First-principles data

ordered CdSe0.25Te0.75 (Pmm2, #25) (biaxially strained by -4.5% in the (100) plane) was studied in r2SCAN+rVV10, where its theoretical min. direct gap equals 0.833 eV.

Within PW91, Ge3N8SiSn2 (Cm, #8) (+1.2% strain applied along the [001] axis) is found to have an average electron effective mass of 0.16 m₀.

ZrTi3O8 (C222) (-1.5% uniaxial strain along [001]) was studied in GFN1-xTB (tight binding), where its theoretical min. direct gap equals 1.735 eV.

Within HSE06 hybrid DFT, MnPSe3 (R-3) (at 8 GPa) is found to have a theoretical min. direct gap of 1.583 eV and a max. atomic spin moment ms of 4.341 μ_B. Experiment gives MnPSe3 (R-3) at ambient pressure an optical gap of 2.5 eV. Experiment gives MnPSe3 (layered rhombohedral, R-3) at ambient pressure an ordered moment of 4.666 μB (powder, for Mn, 15 K, neutron magnetic PDF).

Within DFT-LDA, Al3O6Y (R3, #146) (-1.2% strain applied along the [0001] axis) is found to have an average volume per atom of 9.3 Å³ per atom.

Within DFT-LDA, AuCu3-type LaPb3 (biaxially strained by -1% in the (001) plane) is found to have an average volume per atom of 28.1 Å³ per atom. Measurements on unstrained LaPb3 (Pm-3m) find a volume of 30.16 Å³/atom (diffraction).

Within MACE-MPA-0+D3(BJ) (machine-learned potential), CHf2O6 (C2, #5) is found to have a frequency of the lowest Γ-point optical mode (negative values denote imaginary frequencies) of 68.19 cm^-1.

Within DFT-LDA, AlBN2 (P3m1, #156) (biaxially strained by -2.4% in the (0001) plane) is found to have an average volume per atom of 7.7 Å³ per atom.

In2AlSb3 (P3m1) was studied in GGA-PBEsol, where its C44 equals 20.35 GPa, its Hill-averaged Poisson ratio equals 0.287, its Vickers hardness predicted by an empirical model equals 3.465 GPa, its speed of sound (longitudinal, polycrystalline) equals 3.823 km s⁻¹, its polycrystalline shear wave velocity equals 2.090 km s⁻¹ and its Debye temperature from elastic constants equals 216.8 K.

Within MACE-MPA-0 (machine-learned potential), calcite-type scandium borate (biaxially strained by +3.6% in the (0001) plane) is found to have an E_strain of 27.70 meV per atom and a mean biaxial stress (tension positive) of 11.42 GPa.

Nb3Sn2V3 (R32, #155) (biaxially strained by +0.8% in the (0001) plane) was studied in GGA-PBE, where its N(E) within ~0.2 eV of EF equals 1.292 states/eV per atom.

ordered Na1.5Li0.5O (Pn-3m, #224) was studied in WC, where its average electron effective mass equals 0.38 m₀.

C6Cs2LiMnN6 (Fm-3m, #225) was studied in DFT-LDA, where its net magnetic moment μ equals 0.12 μ_B/atom.

zinc-blende CdS (F-43m) (at 4 GPa) was studied in GGA-PBEsol (remark: doubtful), where its direction-averaged optical dielectric constant equals 6.468 and its long-wavelength index of refraction (isotropic average) equals 2.543. Measurements on CdS (hawleyite, F-43m) at ambient pressure find a refractive index of 2.5 (at 589 nm). Measurements on CdS (zincblende, F-43m) at ambient pressure find an electronic permittivity of 5.27.

In3ScO6 (R3) (-2.25% biaxial strain in the (0001) plane) was studied in WC, where its theoretical min. direct gap equals 2.337 eV.

Within GGA-PBE, zinc-blende ZnS (+2% biaxial strain parallel to (111), zero out-of-plane strain) is found to have a static dielectric constant of 10.1. Measurements on unstrained ZnS (sphalerite, F-43m) find a static permittivity of 7.9 (above 1 MHz).